Q: What does PET-OMat-S (machine-learned potential) give for LiZnSb (lithium zinc antimonide) (P6₃mc, No. 186)?
A: The volume is 20.7 Å³/atom.

Q: What does PBEsol give for Rh₃NdC (Pm3̄m, No. 221) (remark: without LO-TO splitting)?
A: The top optical phonon is 368 cm-1.

Q: What does AM05 give for SnBi₂CaO₆ (R3̄, No. 148) (+1.5% equibiaxial strain in (0001), other strain components zero)?
A: The energy relative to the unstrained cell is 4.012 meV/atom and the mean in-plane stress, positive in tension is 3.036 GPa.

Q: What does PET-OMAD-S (machine-learned potential) give for Nb₃Hf₅N₈ (P2/m, No. 10) (uniaxial [100] strain of -1.5%)?
A: The energy relative to the unstrained cell is 2.474 meV/atom and the uniaxial stress, positive in tension is -4.768 GPa.

Q: What does PET-OMat-S (machine-learned potential) give for BiCuOTe (P4/nmm, No. 129) (under biaxial strain of -1% in the (001) plane)?
A: The energy relative to the unstrained cell is 1.705 meV/atom and the mean in-plane stress, positive in tension is -1.438 GPa.

Q: What does LDA give for WGeSi (Cm, No. 8) (uniaxial [010] strain of +2%)?
A: The calculated band gap is 0.00 eV.

Task: estimate the PBEsol result for pyrite-type magnesium fluoride (at p = 5 GPa).
Answer: static permittivity 9.9
When MgF2 (phase not stated) at ambient pressure is measured, the static permittivity is 5.5 (radar frequency).

Q: What does vdW-DF-cx give for alpha-cesium lead iodide?
A: The energy of formation is -1.43 eV/atom.
In experiments on CsPbI3 (Pnma), the formation enthalpy is -538.9 kJ/mol (solution calorimetry in DMSO).